Computed values

Formula	Symmetry	System	Method	Remark	Result	observed
TaSi2	#139	lattice parameters set to ZrSi2 values	r2SCAN	-	electronic DOS in a window of about ±0.2 eV centered on the Fermi energy 0.271 states/eV per atom; mean magnitude of the group velocity on the Fermi surface 7.408 10⁵ m/s	-
MgZnO2	#59	-2% (010) biaxial strain	PBEsol	-	maximum first-shell Zn–neighbour separation r_max 2.161 Å; lattice strain perpendicular to the (010) planes 1.931 %	-
Ba2PbSn3O9	P4/mmm	-	PBE	-	unit-cell edge length a 4.162 Å; c-axis length 12.48 Å; crystal density 7.543 g cm⁻³; ⟨d_NN⟩ 2.248 Å; smallest first-neighbour distance of barium 2.943 Å; maximum first-shell Ba–neighbour separation r_max 2.955 Å	-
tausonite (SrTiO3)	-	+1.5% (001) biaxial strain	LDA	without LO-TO splitting	ω_max(Γ) 565 1/cm	unstrained SrTiO3 (cubic perovskite, Pm-3m): highest zone-centre phonon 546 cm⁻¹ (earlier experimental reports)
TaPtSe4	#15	-	PBE+D3(BJ)	-	unit-cell edge length a 11.63 Å; lattice parameter b 7.029 Å; c-axis length 6.266 Å; crystal density 8.977 g cm⁻³; ⟨d_NN⟩ 2.511 Å; angle β between the conventional lattice vectors a and c 92.23 deg	-
hcp Ag	P63/mmc	+0.5% uniaxial strain along [0001]	LDA	-	min. optical phonon freq. at Γ (imag. as negative) 73.18 1/cm	-
Bi4S3Te3	#160	+0.5% (0001) biaxial strain	PBE+D3(BJ)	doubtful: the gap is so narrow that the bands may be inverted	conduction-band effective mass 0.25 m0	-
Sc3BN4	#11	-	rev-vdW-DF2	doubtful: it includes the strain energy of another functional's geometry	formation energy per atom -1.55 eV per atom	-
MgZn3O4	Amm2	-2.4% uniaxial strain along [010]	r2SCAN	-	V/N 11.8 Å³ per atom	-
hexagonal InGaO3	P63/mmc	+1.5% uniaxial strain along [0001]	SevenNet-0 (machine-learned potential)	-	V/N 12.0 Å³ per atom	unstrained InGaO3 (P63/mmc): volume 11.42 Å³/atom (diffraction)
w-BN	#186	-1% (10-10) biaxial strain	PBEsol	-	energy difference ΔE with respect to the unstrained lattice 4.105 meV atom⁻¹; average in-plane stress (tensile positive) -10.87 GPa	-
spinel CdCr2Se4	Fd-3m	-	PBE	-	V/N 22.9 Å³ per atom	volume 22.12 Å³/atom (diffraction)